First-principles data

Q: What does our DFT code (r2SCAN) give for Na-doped MgTe (10^17.65 cm⁻³) grown at 325 °C with an anion share of 1 (remark: in holes, at the solubility limit)?
A: The log10 of the doping limit per cm³ is 15.65.

Q: What does PBE give for the (100) surface of CeS [Fm-3m]?
A: The surface energy is 0.73 J/m².

Task: estimate the HSE06 defect energies with mass action result for WS₂ doped to 10^20.7 cm⁻³ with tantalum, grown at 800 °C in 10^−3.5 bar of hydrogen with the anion chemical potential a fraction 0.7 of the way from the anion-poor to the anion-rich limit, and subsequently annealed at 425 °C (remark: hydrogen from H2 or its compound with the anion, whichever gives it the lower chemical potential; an upper limit).
Answer: log10 of the compensating charge per cm³ 12

Q: What does r2SCAN, with faces that a learned potential relaxed and DFT didn't give for AlCuTl₂F₆ [Fm-3m]?
A: The formation energy of a 5 nm particle, from slabs that a learned potential relaxed and DFT didn't is -2.510 eV per atom.

Task: estimate the r²SCAN result for monoclinic VLiO₃ [C2/c].
Answer: density 3.03 g/cm³, energy above competing phases -4 meV/atom and cohesive energy 5.48 eV/atom
Experiment gives it a density of 3.0005 g/cm³ (monoclinic).

Q: What does r²SCAN give for In2O3: In2O3 with 2 Sn added and 3 In removed, in charge state −1, structure af1461?
A: The energy from the start is -0.29 eV.

Q: What does r²SCAN give for the (100) surface of BaSi2P2ON6 [Pmn21] (another cut)?
A: The surface energy is 1.25 J/m².

Q: What does VASP (PBE, rigid bands) give for H|Si1Ge1|Br at −1.5% strain with 5×10¹² electrons per cm²?
A: The Stark shift of the gap is -75 meV and the capacitance-equivalent thickness is 1.77 nm.

Task: estimate the r²SCAN result for Ra₃NaSbO₆ [Cmcm].
Answer: magnetic moment 0.00 μB per atom

Task: estimate the r2SCAN+rVV10 result for SrBr₂ [Pnma].
Answer: depth of the self-trapped hole's level 2.22 eV, hole self-trapping energy 0.67 eV and hole hopping barrier 0.36 eV

Q: What does r2SCAN+rVV10 give for LiRbSe [P4/nmm]?
A: The density is 3.65 g/cm³, the energy above competing phases is -52 meV/atom and the cohesive energy is 3.11 eV/atom.

Task: estimate the PBEsol result for ZnRh2Se4 [Fd-3m].
Answer: volume 20.0 Å³ per atom

Q: What does r²SCAN give for ZnAuYb [Pnma]?
A: The calculated band gap is 0.00 eV.

Task: estimate the r²SCAN result for CuZn [P4/nmm].
Answer: formation energy -0.07 eV per atom
Experimentally, CuZn (Pm-3m) has a formation enthalpy of -23.9 kJ/mol.

Q: What does PBE give for InLu₂ [P6₃/mmc]?
A: The magnetic moment is 0.00 μB per atom.

Q: What does HSE06 give for orthorhombic ZrSrO₃ [Pnma]?
A: The calculated band gap is 4.90 eV.